Formula	Space group	Case	measured	Method	Remark	Result
tetragonal YNbO<sub>4</sub>	I4<sub>1</sub>/a	uniaxially strained by -0.75% along [001]	unstrained YNbO4 (monoclinic fergusonite, C2/c): band gap 4.55 eV (powder, UV-vis diffuse reflectance)	r²SCAN	-	computed minimum direct energy gap 4.509 eV
HfGe	Fm-3m	-	-	GGA-PBEsol	-	K<sub>0</sub> 127 GPa
orthorhombic Cs<sub>2</sub>SnBrCl<sub>3</sub>I<sub>2</sub>	Fmm2	-	-	HSE	-	computed VBM–CBM gap 1.9 eV
tetragonal NaSbW<sub>2</sub>O<sub>8</sub>	I-4	-	-	r²SCAN	without LO-TO splitting	maximum zone-center phonon frequency (no LO-TO splitting) 905 cm^-1
orthorhombic TiVSn<sub>2</sub>O<sub>8</sub>	Immm	-	-	PBEsol+U	-	electron band mass 4.59 m0
tetragonal Al<sub>3</sub>AsSb<sub>2</sub>	P-4m2	in the Ga<sub>3</sub>AsSb<sub>2</sub> lattice	-	HSE	-	computed VBM–CBM gap 1.4 eV
L12 VRh<sub>3</sub>	-	-	-	PET-OMAD-S (machine-learned potential)	-	longitudinal sound speed in the polycrystalline material 6.536 km/s; transverse acoustic velocity v<sub>T</sub> in polycrystalline form 3.782 km/s; Debye temperature from elastic constants 528.6 K
rhombohedral Pd<sub>5</sub>In	R32	-	-	PBEsol+DMFT	-	largest long-lived d-shell local moment in the paramagnetic state 0.037 μB; maximum instantaneous local moment of a d shell 0.688 μB; quasi-particle mass in units of the bare band mass 1.091
trigonal Ba<sub>3</sub>Sc<sub>3</sub>Ge<sub>2</sub>SbO<sub>14</sub>	P321	-	-	r²SCAN	-	wavenumber of the lowest-lying optical phonon at the Brillouin zone centre (negative if imaginary) -75.69 cm^-1; average electronic part of the relative permittivity 3.376; polarization-averaged long-wavelength refractive index 1.837; optical anisotropy Δn (n<sub>e</sub> − n<sub>o</sub>) 0.022
tetragonal YVO<sub>4</sub>	I4<sub>1</sub>/amd	+3% shear deformation between [001] and [100]	-	HSE	-	nearest-neighbor distance averaged over all atoms 1.794 angstrom; shortest Y–X distance (X in the first shell) 2.299 angstrom; longest Y bond length in the first coordination shell 2.461 angstrom
monoclinic Al<sub>4</sub>SiO<sub>8</sub>	C2/m	-	-	r²SCAN	-	average distance d<sub>avg</sub> from Al to the 4 nearest atoms 1.817 angstrom
chalcopyrite MgSiAs<sub>2</sub>	-	under biaxial strain of -1.5% in the (001) plane	-	SevenNet-l3i5+D3(BJ) (machine-learned potential)	-	cell volume per atom 23 Å³/atom
Zr3S4Te2	P-3m1	at 1.5 GPa	-	rVV10	without LO-TO splitting	maximum zone-center phonon frequency (no LO-TO splitting) 314 cm^-1
tetragonal Pt<sub>5</sub>Li	P4/mmm	-	-	HSE	-	electronic DOS in a window of about ±0.2 eV centered on the Fermi energy 0.887 states/eV per atom
tetragonal Sn<sub>4</sub>S<sub>5</sub>	I4/m	under biaxial strain of +2.4% in the (110) plane	-	optB88-vdW	-	electronic DOS in a window of about ±0.2 eV centered on the Fermi energy 0.475 states/eV per atom; strain energy 6.816 meV/atom; average in-plane normal stress (+ tensile, − compressive) 1.806 GPa
rhombohedral CaCdBr<sub>2</sub>	R-3m	-	-	GGA-PBEsol	doubtful: two programs disagree under PBEsol	cell volume per atom 39 Å³/atom
cubic Ru<sub>3</sub>Al	Fm-3m	in the Fe<sub>3</sub>Al lattice	-	r²SCAN	-	computed VBM–CBM gap 0.0 eV
CrB-type YGe	-	under biaxial strain of +0.8% in the (001) plane	-	r²SCAN	-	wavenumber of the lowest-lying optical phonon at the Brillouin zone centre (negative if imaginary) 106.3 cm^-1
ScInN2	Pmmn	-	-	TASK	doubtful	electron band mass 0.70 m0
orthorhombic CaYIr<sub>2</sub>Ga	Imm2	+1.5% shear deformation between [001] and [100]	-	r²SCAN	without LO-TO splitting	maximum zone-center phonon frequency (no LO-TO splitting) 231 cm^-1
monoclinic Li<sub>2</sub>CdGeSe<sub>2</sub>Te<sub>2</sub>	C2	-	-	GGA-PBEsol	-	cell volume per atom 27 Å³/atom
rhombohedral ordered Si<sub>0.5</sub>Ge<sub>0.375</sub>Sn<sub>0.125</sub>	R3m	-	-	rev-vdW-DF2	-	formation energy per atom 0.1 eV atom⁻¹
rhombohedral Pb<sub>3</sub>CdS<sub>4</sub>	R-3m	-	-	GGA-PBEsol	without LO-TO splitting	maximum zone-center phonon frequency (no LO-TO splitting) 242 cm^-1
rhombohedral ordered Ge<sub>0.625</sub>Si<sub>0.375</sub>	R3m	uniaxially strained by +2.4% along [11-20]	-	HSE	-	computed VBM–CBM gap 0.8 eV
hexagonal LaScZn<sub>4</sub>	P6/mmm	-	-	GGA-PBEsol	-	computed VBM–CBM gap 0.0 eV
fluorite-type PtIn<sub>2</sub>	-	-	-	r²SCAN	doubtful	electronic DOS in a window of about ±0.4 eV centered on the Fermi energy 0.328 states/eV per atom
trigonal BeZn<sub>3</sub>Te<sub>4</sub>	P3m1	-	-	r²SCANh	-	computed minimum direct energy gap 2.660 eV
tetragonal YInOSe<sub>2</sub>	P4/nmm	-	-	MS1	-	electron band mass 0.21 m0
tetragonal MgTaRu<sub>2</sub>	P4/mmm	-	-	MACE-MPA-0 (machine-learned potential)	-	Hill-averaged shear modulus G<sub>H</sub> 84.35 GPa; modulus of elasticity (Hill average) 218.3 GPa; elastic constant C<sub>11</sub> 384.1 GPa; elastic constant C<sub>12</sub> 138.7 GPa; elastic constant C<sub>13</sub> 85.58 GPa; elastic constant C<sub>33</sub> 253.0 GPa
ZnCN2	R-3m	-0.8% biaxial strain in the (11-20) plane	-	mBEEF	-	strain energy 0.946 meV/atom; average in-plane normal stress (+ tensile, − compressive) -1.695 GPa
EuSi2	I4/mmm	-	EuSi2 (P6/mmm): volume 21.24 Å³/atom (diffraction)	r²SCAN	-	cell volume per atom 25 Å³/atom
monoclinic In<sub>4</sub>AsPSb<sub>2</sub>	Cm	-	-	GGA-PBEsol	-	K<sub>0</sub> 50 GPa